DFT results

crystal; space group; system; theory; remark; result; lab value
Pd3In; Pm-3m, no. 221; scandium dopant on a palladium site (Sc_Pd), 1/24 substitution; PBEsol; -; substitution energy -2.22 eV; -
MgHg4Se3STe; C2221; -; SevenNet-0+D3(BJ) (machine-learned potential); -; volume 29.0 Å³/atom; -
LaPd6Bi; P4/mmm, no. 123; tin dopant on a bismuth site (Sn_Bi), 1/4 substitution; optB88-vdW; -; density of states within about 0.4 eV of the Fermi level 0.362 states/eV per atom; -
BaZrGeO5; C2/c, no. 15; aluminum dopant on a germanium site (Al_Ge), 1/4 substitution; SCAN+rVV10; doubtful: it includes the strain energy of another functional's geometry; substitution energy -1.34 eV; -
Ba2AlSiP; P21/m; (010) surface, 13.0 Å film; optPBE-vdW; -; calculated band gap 0.33 eV; -
Ca4LaSe5; I4/mmm, no. 139; neutral selenium vacancy defect (Vac_Se) (next to 2 Ca and 4 La), supercell size: 30 atoms, reference: pure elements; LDA; doubtful: it includes the strain energy of another functional's geometry; defect formation energy 5.05 eV; -
MnPt2Sn4; R-3m, no. 166; -; r2SCAN; -; net moment 0.56 μB/atom; -
ZnO2; Pa-3; -; M05; -; "calculated widest gap near the Fermi level 5.686 eV; calculated gap between filled and empty levels 5.686 eV"; ZnO2 (Pa-3): band gap = 4.6 eV (nanostructure, optical absorption)
NiWO4; P2/c, no. 13; hydrogen dopant on an oxygen site (H_O) (next to 1 Ni and 2 W), x_H = 12.5%; TM; not the ground state; "net spin moment of the cell 3 μB; largest spin moment on one atom 1.470 μB"; -
Hf2Ga2Al; Fdd2, no. 43; neutral nitrogen at an interstitial site (N_i), supercell size: 30 atoms, reference: pure elements; r²SCAN+rVV10; -; defect formation energy -0.75 eV; -
ZrBi; P4/nmm; (100) surface, 11.9 Å film; LDA; -; work function 4.23 eV; -
Bi2Sb4Te9; P3m1, no. 156; lead dopant on an antimony site (Pb_Sb) (site 2 of 4), 1/12 substitution; rVV10; -; calculated gap between filled and empty levels 0.000 eV; -
MgAg2Cu; I-4m2, no. 119; (100) slab, 7.9 Å thick layer; HSE06; doubtful: it includes the strain energy of another functional's geometry; surface energy 0.96 J/m2; -
CaHg; -; (110) film, about 10 Å thick, with Cd for the outermost Hg; PBEsol; -; calculated band gap 0.00 eV; -
Ta3Ti2Tl3; Amm2, no. 38; -; optB88-vdW; doubtful: it includes the strain energy of another functional's geometry; energy of mixing from Ti5Tl3 and Ta5Tl3 in the Cmmm structure 29.05 meV/atom; -
LaO2; Immm, no. 71; (010) slab, 13.2 Å thick layer; r²SCAN+rVV10; -; surface energy 0.77 J/m2; -